Computed values

Formula & Space group & System & experimental value & Theory & Remark & Volume [Å³ per atom] \\
\hline
C1 Ga4 N2 O1 & I-42m & - & - & SOGGA & - & 11.7 \\
MgHg2Cl6 & C2/m & - & - & PET-MAD-S 1.6+D3(BJ) (machine-learned potential) & - & 24.5 \\
ordered Mg0.25Hg0.5Zn0.25S & I-42m & - & - & PET-OMAD-S (machine-learned potential) & - & 22.9 \\
Ba3 S2 Se1 & P-3m1 & - & - & DFT-r2SCAN & - & 34.3 \\
Lu2 Pd1 Pt1 & Fm-3m & - & - & DFT-r2SCAN & - & 19.9 \\
Ta2SiC & P63/mmc & - & - & revTPSS & - & 13.6 \\
ordered ZnSn0.5Si0.5As1.5P0.5 & P1 & - & - & MACE-MPA-0 (machine-learned potential) & - & 23.5 \\
Ag1 Cr2 O8 Sc1 & I-4m2 & under 2.5 GPa & - & DFT-HSE06 & - & 12.2 \\
Pb1 Si1 Sn1 Sr2 & Pm & biaxial ε_∥ = -2.4%, (010) plane & - & DFT-HSE06 & - & 30.3 \\
Cd4SSe3 & Pm & -0.8% biaxial strain in the (001) plane & - & DFT-r2SCAN & - & 27.8 \\
Bi1 Ga2 O8 Sb1 & Cmmm & - & - & DFT-PBEsol & - & 11.3 \\
Al1 Ga2 Ti1 & I4/mmm & - & - & DFT-r2SCAN & - & 15.3 \\
Ir1 Ni1 W2 & Pmm2 & - & - & optB86b-vdW & - & 14.1 \\
As1 Co2 Si1 Y1 & I4mm & - & - & DFT-HSE06 & - & 15.1 \\
Cd2 Ir1 Sr1 & Cm & - & - & DFT-r2SCAN & - & 25.6 \\
cadmium hafnate & R-3 & - & - & DFT-HSE06 & - & 13.2 \\
Ra4As3PH4 & R3m & - & - & DFT-r2SCAN & - & 28.4 \\
zircon-type scandium vanadate & - & - & volume 11.79 Å³/atom (296 K, diffraction) & DFT-PBEsol & - & 11.6 \\
LaRuRh & Imma & - & - & HISS & - & 18.7 \\
Ag1 Br6 Na2 Tl1 & R3 & - & - & DFT-HSE06 & - & 30.1 \\
Ag1 Pt1 & P4/mmm & superlattice with a 3 + 3 repeat & - & DFT-r2SCAN & - & 16.1 \\
Ni1 Pt2 Ru3 & P4/mmm & biaxial ε_∥ = +0.75%, (100) plane & - & DFT-HSE06 & - & 13.5 \\
Cd1 Cu2 S1 Se3 Si1 & Cm & uniaxially strained by -0.8% along [100] & - & PBE0 & - & 21.7 \\
Br1 C3 N1 & P2_1/m & under 1 GPa & - & SCAN+rVV10 & - & 16.7 \\
Cl4 I2 Rb2 Te1 & I4/m & - & - & r²SCAN-L & - & 35.3 \\
Ag1 Na1 Se4 Y2 & P2/m & under 3 GPa & - & DFT-PBEsol & - & 22.7 \\
ordered Cs0.5Rb0.5Br & R-3m & - & - & r²SCAN+rVV10+SOC & - & 43.5 \\
platinum(IV) sulfide & R-3m & - & PtS2 (P-3m1): volume 18.26 Å³/atom (diffraction) & GFN1-xTB (tight binding) & doubtful: it relaxed to a cell whose proportions differ from the given one's by over 8% & 17.0 \\
Ag3 Y2 & I4/mmm & - & - & GAM & - & 24.1 \\
Cu1 Hf4 N2 S1 & P-6m2 & - & - & DFT-PBEsol & - & 14.3 \\
FeRh2In & R-3m & +2% biaxial strain in the (0001) plane & - & SevenNet-0 (machine-learned potential) & not the ground state & 15.6 \\
Ag1 Au1 Bi6 Sn4 & P1 & - & - & DFT-HSE06 & - & 37.2 \\